Calculated properties

rhombohedral AlGaO3 [No. 160], (11-20) face, 9.2 Å thick by TPSS => calculated band gap 2.4 eV; vs lab value: AlGaO3 (alloy, R-3c): band gap 6.45 eV (film, XPS energy-loss onset)
TiAlO3 [R3c] by DFT-LDA => net magnetic moment μ 0.2 Bohr magnetons per atom
rhombohedral GaInSe2 [No. 160], two-dimensional structure, 2-layer stack by PBE+D3(BJ) (remark: doubtful) => electron affinity 4.7 eV
ZrTi3O8 [Cmmm], (100) surface, 9.9 Å film by PBE0 => electron affinity 5.1 eV
rhombohedral AlGa2In2P5 [No. 160], (11-20) face, 6.0 Å thick by DFT-LDA => electron affinity 5.0 eV
monoclinic BiSbS3 [No. 8] by PBE+D3(BJ) => average layer-to-layer distance 9.088 angstrom
ReAg2Cl6 [R-3], sheet, 2 layers by HSE06@PBE => calculated band gap 2.5 eV
rhombohedral SnGe3I8 [No. 166], two-dimensional structure, 3-layer stack by DFT-LDA => electron affinity 4.0 eV
monoclinic Bi4CdZnO12 [No. 6] by r2SCAN meta-GGA => mean bond length at the Zn site for 6-fold coordination 2.168 angstrom, mean bond length at the Cd site for 6-fold coordination 2.303 angstrom
monoclinic Nb4AsP3 [No. 8], +1% (001) epitaxial strain, {101} in tetragonal indexing by r2SCAN meta-GGA => density of states within about 0.4 eV of the Fermi energy 0.218 states/eV per atom
orthorhombic NiFeB2 [No. 31] by r2SCAN meta-GGA => volume 8 Å3/atom
monoclinic ZrHf2S2Se4 [No. 8], two-dimensional structure, 2-layer stack by TPSS => harmonic mean of the directional hole effective masses 0.211 m0
tetragonal AlGa2Sb3 [No. 119] by PET-OMAD-S+D3(BJ) (machine-learned potential) => volume 28 Å3/atom
MoTe2 [P21/m] by DFT-LDA => density of states within about 0.4 eV of the Fermi energy 0.364 states/eV per atom
SrBaO2, (11-20) slab, roughly 8 Å in thickness, corresponding to a {110} face of the cubic parent by r2SCAN meta-GGA => VBM depth below vacuum 3.0 eV
WZ gallium arsenide, (11-20) face, 8.0 Å thick by DFT (PBEsol) => surface energy 0.6 J/m^2; vs lab value: GaAs (F-43m): surface energy 0.87 J/m² ((110) face, fracture energy, fracture experiments)
monoclinic PdPt3GeSi3 [No. 6], neutral platinum monovacancy (next to 1 Ge, 2 Pd, 2 Pt and 5 Si), 32-atom supercell by DFT (PBEsol) => density of states within about 0.4 eV of the Fermi energy 0.266 states/eV per atom
rhombohedral Zr2Hf2CN3 [No. 160], substitutional oxygen impurity at the nitrogen site (next to 3 Hf and 3 Zr), substitution level 1/12 by SCAN (remark: doubtful: it includes the strain energy of another functional's geometry) => substitution energy E_sub -1.3 eV
NiPdSi2, (010) slab, approximately 11 Å thick, indexed in the ordered unit cell, with Ge on the outermost Si sites by r2SCAN meta-GGA => work function φ 4.7 eV
tetragonal ZnCrMg6O8 [No. 123] by r2SCAN meta-GGA => density of states within about 0.4 eV of the Fermi energy 0.068 states/eV per atom, spin polarisation in the vicinity of the Fermi level 90.25 %, largest local spin magnetic moment μ_spin 3.189 μB
tetragonal IrZr2 [No. 140], (101) face, 10.6 Å thick by optB88-vdW => work function φ 3.4 eV
trigonal bismuth triiodide [No. 162], two-dimensional structure, 2-layer stack by HSE06 hybrid DFT => calculated lowest direct band-gap energy E_dir 3.096 eV; vs lab value: bulk BiI3 (R-3): smallest direct gap 1.96 eV (single crystal, spectroscopic ellipsometry)
trigonal zirconium ditelluride [No. 164], two-dimensional structure, 1L by DFT (PBEsol) => density of states within about 0.2 eV of the Fermi energy 0.351 states/eV per atom
hexagonal MoWTe4 [No. 187], neutral interstitial tellurium, 24-atom supercell by rev-vdW-DF2 => largest displacement of a host atom 0.424 angstrom
Sn2Pb2S3O, two-dimensional structure by HSE06@PBE => calculated band gap 2.5 eV
monoclinic SnTiS4 [No. 12], two-dimensional structure, 1L by PBE+D3(BJ) => calculated band gap 0.0 eV
rhombohedral Zr2CN [No. 166], substitutional chlorine impurity at the carbon site, substitution level 1/8 by DFT (PBE) (remark: doubtful: it includes the strain energy of another functional's geometry) => substitution energy E_sub 0.9 eV
rhombohedral Ga5Sb4Bi [No. 160], (11-20) face, 4.4 Å thick by DFT (PBE) => mean distance to the closest neighbouring atom 2.661 angstrom, vertical distance between the film's topmost and bottommost nuclei 3.066 angstrom, smallest interatomic separation 2.646 angstrom
tetragonal CuPtHf2 [No. 123], (110) face, 9.4 Å thick by optB88-vdW => density of states within about 0.2 eV of the Fermi energy 0.938 states/eV per atom
trigonal CuAg [No. 156], (11-20) face, 4.1 Å thick by DFT (PBEsol) => surface energy 1.3 J/m^2
trigonal In2ScLa3 [No. 164], (10-10) face, 14.4 Å thick by DFT (PBE) => mean distance to the closest neighbouring atom 3.263 angstrom, vertical distance between the film's topmost and bottommost nuclei 12.64 angstrom, smallest interatomic separation 3.163 angstrom
protactinium dicarbide, (001) slab, ~9 Å thick, outermost C replaced by Si by r2SCAN meta-GGA => calculated band gap 0.0 eV